First-principles data

1. Ga2GeSe (I-42d, no. 122): r²SCAN mean atomic volume 23.8 Å³ per atom
2. LiScO2 (R-3m, no. 166): r²SCAN mean atomic volume 10.1 Å³ per atom
3. B2 RhAl: r²SCAN mean atomic volume 13.2 Å³ per atom
4. NaV(HAsO4)(AsO4) (Pc, no. 7): r2SCAN+U mean atomic volume 11.7 Å³ per atom
5. In3CrO6 (Ia-3, no. 206): r2SCAN+U mean atomic volume 12.3 Å³ per atom
6. NbSbO4 (Pbcn, no. 60): r2SCAN+rVV10 mean atomic volume 13.7 Å³ per atom; vs experiment: NbSbO4 (Pna21): volume 13.47 Å³/atom (diffraction)
7. TiIrSi (Pnma, no. 62): r²SCAN mean atomic volume 14.5 Å³ per atom
8. RbCaAs (P4/nmm, no. 129): r2SCAN+rVV10 mean atomic volume 34.4 Å³ per atom